DFT results

Nb5Ir [Cmmm] / r2SCAN / reflectance (λ = 450 nm) 63 % / reflectance (λ = 550 nm) 65 % / reflectance (λ = 633 nm) 65 % / reflectance (λ = 650 nm) 65 %
Rb2MgSnCl6 [No. 225], 119Sn Mössbauer effect / r2SCAN+rVV10 / δ(Sn) relative to CaSnO3 or SnO2 4.42 mm/s / quadrupole splitting (QS) at the Sn site 0.00 mm/s
Ti3Rh3Ga2 [R3m] / r2SCAN / relative change in magnetic moment per unit volumetric strain, (dM/M)/(dV/V) 0.43 / bulk modulus B 183 GPa
Cs2KAg2F7 [I4/mmm] / r2SCAN / Ag 4d contribution to N(E_F) in states per eV per Ag atom 0.72 / F 2p contribution to N(E_F) in states per eV per F atom 0.16
CuTiF6 (copper(II) hexafluorotitanate) [No. 2] / r2SCAN+U / average QTAIM charge of Cu 1.52 e / average QTAIM charge of Ti 2.60 e / average QTAIM charge of F -0.69 e
Zr2Ti2Zn [No. 15] / r2SCAN / elastic constant C44 16.7 GPa / elastic constant C55 46.5 GPa / elastic constant C66 54.8 GPa / elastic constant C15 6.4 GPa / elastic constant C25 -1.1 GPa / elastic constant C35 -9.1 GPa
BaSm2FeS5 [No. 140] / r2SCAN / M_tot (excl. 4f) 0.00 μB per formula unit
RhPd2Zn3Ga3 [P-62m] / r2SCAN / closest Rh–Ga contact distance 2.53 Å / closest Pd–Ga contact distance 2.57 Å / closest Pd–Zn contact distance 2.69 Å
AgSn5 [No. 65] / r2SCAN / ε′(633 nm) -32 / dielectric loss factor ε″ at 633 nm wavelength 26
CuSc2(P2O7)2 [No. 14] / r2SCAN / hole mass along the a-axis 6.0 m_0 / m_h* (∥ b) 6.2 m_0 / out-of-plane hole effective mass (⊥ ab) 20 m_0
Hf4Rh5Ir [No. 12] / r2SCAN / elastic constant C46 -8.4 GPa
FeAsSe [Pmn21] / r2SCAN / Fe 3d contribution to N(E_F) in states per eV per Fe atom 0.12 / As 4s contribution to N(E_F) in states per eV per As atom 0.001 / As 4p contribution to N(E_F) in states per eV per As atom 0.046 / Se 4p contribution to N(E_F) in states per eV per Se atom 0.084
Ti4ZnAl3 [No. 123] / r2SCAN / Drude plasma frequency 3.80 eV / v_F,rms 3.91 ×10⁵ m/s / product of electrical resistivity ρ and carrier mean free path λ 14.2 ×10⁻¹⁶ Ω m² / ω_p,min 2.28 eV / ω_p,max 4.37 eV / ρλ product along the best axis 10.9 ×10⁻¹⁶ Ω m²
aluminate sodalite Ca4Al6O12Te / r2SCAN / elastic constant C11 122 GPa / elastic constant C12 79.6 GPa / elastic constant C44 39.6 GPa
Fe4Co3Ir [No. 123] / r2SCAN / local magnetic moment on Fe 3.18 Bohr magnetons / local magnetic moment on Ir 0.89 Bohr magnetons
NASICON-type Ti4Sn(PO4)6 / r2SCAN / average QTAIM charge of Ti 2.47 e / average QTAIM charge of Sn 1.61 e / average QTAIM charge of P 3.91 e / average QTAIM charge of O -1.46 e
MoO(AsO4) [No. 85] / r2SCAN+U+rVV10 / DOS effective mass m_d* of the conduction band 11 m_0 / effective density of states in the conduction band at room temperature 8.6e+20 cm^-3 / spacing of the two lowest conduction bands in the spin channel of the CBM 0.00 eV / m_h* 9.1 m_0 / hole density-of-states effective mass 13 m_0 / valence-band effective DOS at room temperature 1.1e+21 cm^-3
Mg7Si2O8(OH)6 phase A / HSE06 / theoretical VBM–CBM gap 6.71 eV
WTeSe [C2/m] / r2SCAN+rVV10 / C_abs/V of a small sphere in water (400–700 nm) 6.2 μm²/μm³ / C_abs/V of a small sphere in water (700–1350 nm) 4.2 μm²/μm³
BaIn2Sb2 [No. 194] / r2SCAN+rVV10 / theoretical VBM–CBM gap 0.00 eV
ScCuGe [No. 186] / r2SCAN / bare conduction-electron plasma energy E_p 1.81 eV / minimum unscreened plasma energy over polarizations 1.23 eV / first (lowest) plasmon energy 15.74 eV / opaque-surface solar absorptance α_sol 49 % / visible transmittance T_vis at a film thickness of 10 nm 16 % / hyperbolic bandwidth 0.00 eV
SbNS2Cl6 [Immm] / r2SCAN+rVV10 / cell volume per atom 25.2 Å3/atom; vs expt.: volume = 26.22 Å³/atom (diffraction)
CuAu-ordered copper aluminium diselenide / r2SCAN+rVV10 / average QTAIM charge of Cu 0.20 e / average QTAIM charge of Al 2.22 e / average QTAIM charge of Se -1.21 e
LiCmTiO4 [No. 129] / r2SCAN / cell volume per atom 11.9 Å3/atom
BaSn5 [No. 71] / r2SCAN / compression modulus 42 GPa
La6YAl [No. 123] / r2SCAN / lightness (L*) 87 / a* coordinate in CIELAB color space -1 / yellowness (b*) 1 / C* value in CIELAB color space 2
NiSnSb [No. 31] / r2SCAN / compression modulus 90 GPa
Ag2Zn4Ga5 [No. 12] / r2SCAN / Ag 4d contribution to N(E_F) in states per eV per Ag atom 0.063 / Zn 3d contribution to N(E_F) in states per eV per Zn atom 0.008 / Ga 4s contribution to N(E_F) in states per eV per Ga atom 0.11 / Ga 4p contribution to N(E_F) in states per eV per Ga atom 0.29
Ca4Al6WO16 [No. 217] / r2SCAN / ΔE_hull 53 meV per atom / cohesive energy 6.26 eV/atom / ρ 3.08 g/cm^3 / E_form (SOC) -3.172 eV/atom
CuScSnS3 [No. 62] / r2SCAN shifted to the HSE06 gap / refractive index along the a axis at 589 nm 3.10 / b-axis refractive index at 589 nm 3.15 / RI at 589 nm (along c) 3.26
Mg3SnTe4 [No. 121] / r2SCAN+rVV10 / DOS-weighted average of E − E_VBM over occupied Te 5p states -2.84 eV
NaCuPO4 [P212121] / r2SCAN / cell volume per atom 11.9 Å3/atom; vs expt.: NaCuPO4 (P21/c): volume = 10.92 Å³/atom (297 K, diffraction)